Computed values

crystal	symmetry	case	theory	remark	result	measured
TiPrO2N	P212121, orthorhombic	-	r2SCAN+rVV10	without LO-TO splitting	highest phonon wavenumber at q = 0 (without LO–TO splitting) 875 cm⁻¹	-
BeTiSi	P63/mmc, hexagonal	-	r²SCAN	-	phonon-limited resistivity at 300 K along the most conductive direction (r2SCAN) 10.58 uOhm cm; ratio of the largest to the smallest principal resistivity calculated with r2SCAN 1.42; phonon contribution to the resistivity at 77 K (Ziman formula, r2SCAN meta-GGA) 0.97 uOhm cm; temperature coefficient of resistivity (TCR) due to electron-phonon scattering at 300 K, calculated with r2SCAN 0.44 % per K; Drude transport lifetime τtr at T = 300 K 32.7 fs; r2SCAN plasma frequency 3.37 eV	-
ZrCl2F	Cmcm	-	r2SCAN+rVV10	-	net magnetization 0.00 μB per atom	-
KNaZn2P2	Pmma	-	HSE	-	calculated lowest direct bandgap 1.62 eV	-
Ti2BS	P63/mmc	-	r²SCAN	-	formation enthalpy -1.22 eV atom⁻¹	-
CuThLiP2	Pnma, orthorhombic	-	DFT-LDA	-	density 7.28 g/cc; D(EF) 0.14 per eV per atom	-
TiLi2TeO6	R3, rhombohedral	-	HSE	-	calculated lowest direct bandgap 4.53 eV	TiLi2TeO6 (Pnn2): band gap 3.67 eV
NbTaNaSe4	P3m1, trigonal	-	r2SCAN, from the Fermi surface	-	⟨ωp⟩ 2.32 eV	-
Al2SeS2	Cc, monoclinic	-	r2SCAN+rVV10	-	highest hole effective mass in any crystal direction 4.53 mₑ; energy separation between the highest and second-highest valence bands at the VBM k-point 1.33 eV; minimum CB to CB+1 separation ΔE_min around the CBM 0.34 eV; smallest energy separation to the next band among states near the valence band maximum 1.04 eV	-
Cd5Te4Cl2	P-4m2, tetragonal	-	r2SCAN+rVV10	-	formation enthalpy -0.72 eV atom⁻¹	-
beta-AlLuB4	-	-	r2SCAN, for the best-conducting or the mean polarisation	-	lowest plasmon energy ħω_p (highest-conductivity or averaged polarization) 20.24 eV	-
Sr2RhH5	I4mm	-	HSE	-	calculated lowest direct bandgap 1.30 eV	-
BeP8	P-31m	-	r²SCAN	-	density 3.34 g/cc; formation energy ΔEcp relative to the most competing phases 336 meV atom⁻¹; cohesion energy 3.23 eV atom⁻¹; D(EF) 0.36 per eV per atom	-
AgTe2	P-3m1	-	r2SCAN+rVV10, from the Fermi surface	-	⟨ωp⟩ 6.94 eV	-
SnRh2Th3Sb2	P3m1, trigonal	-	HSE	-	calculated lowest direct bandgap 0.62 eV	-
TiAs2O7	C2, monoclinic	-	r2SCAN+D4	-	density 4.10 g/cc; formation energy ΔEcp relative to the most competing phases -41 meV atom⁻¹	-
ThCuKTe3	Cmcm, orthorhombic	-	r²SCAN	-	net magnetization 0.00 μB per atom	-
Ga2SiAsSe2	P3m1	-	G0W0 from r2SCAN (with r2SCAN's spin-orbit coupling added)	-	smallest direct bandgap in single-shot GW (G₀W₀) with spin–orbit effects 2.19 eV; lowest direct bandgap relative to the fundamental bandgap (one-shot GW with spin-orbit interaction) 0.61 eV	-
ScBiO2S	P3m1, trigonal	-	r²SCAN	-	average volume per atom 15.9 Å³/atom	-
RbB2F7	P1	-	r2SCAN, of the electrons alone, at long wavelengths	-	linear birefringence 0.016; refractive index n 1.327	-
Ir2SrSi2	I4/mmm, tetragonal	-	r²SCAN	-	electrical resistivity of a square nanowire 8 nm wide at 300 K (r2SCAN) 26.4 uOhm cm	-
TlPO3	P-421c, tetragonal	-	HSE	-	calculated energy band gap 4.64 eV	-
PbZr2C MAX phase	-	-	r2SCAN, from the optical spectrum	-	Drude plasma frequency 4.94 eV	-
ReRbO2Cl4	P1, triclinic	-	r²SCAN	-	net magnetization 0.00 μB per atom	-
delafossite CrPdO2	-	-	r²SCAN	-	average volume per atom 11.2 Å³/atom	-
TiHf2N	Amm2, orthorhombic	-	PBEsol, Reuss's bound at 300 K	-	Reuss lower bound on the bulk modulus at T = 300 K from GGA-PBEsol 147 GPa	-
BiBrCl2	Cmcm, orthorhombic	-	HSE	-	calculated lowest direct bandgap 2.49 eV	-
WSnO4	Ama2, orthorhombic	-	r²SCAN	-	average volume per atom 13.8 Å³/atom	WSnO4 (Pnna): volume 13.65 Å³/atom (diffraction)
tetragonal SnZnNa2S4	-	-	r2SCAN+rVV10	without LO-TO splitting	highest phonon wavenumber at q = 0 (without LO–TO splitting) 363 cm⁻¹	-
HfBe2F8	I-4, tetragonal	temperature: 300	Boltzmann equation in PET-MAD, on a structure that the potential relaxed and DFT didn't	-	average κL at 300 K (MLIP, BTE) 7.64 W m-1 K-1; largest eigenvalue of the κl tensor at 300 K (MLIP + BTE) 8.53 W m-1 K-1; smallest principal value of the MLIP-based BTE lattice thermal conductivity tensor at 300 K 5.86 W m-1 K-1; MLIP-based Boltzmann-transport lattice thermal conductivity anisotropy (highest/lowest direction) at 300 K 1.45; directionally averaged lattice thermal conductivity κL of the isotopically pure crystal at 300 K from the phonon BTE with an ML potential 7.65 W m-1 K-1; average phonon linewidth as a percentage of frequency at 300 K from a BTE calculation with a machine learning potential (MLP) 1.8 %	-
AgO	C2/m, monoclinic	-	r²SCAN	-	width of the energy window where the principal components of Re ε differ in sign 0.43 eV; C* 6; perceptual lightness L* 69; a* (+ red, − green) 6; b* -3; fraction of incident solar radiation absorbed by a flat surface 55 %	-
NbAgCl6	P312, trigonal	-	r2SCAN+rVV10	-	average volume per atom 24.0 Å³/atom	-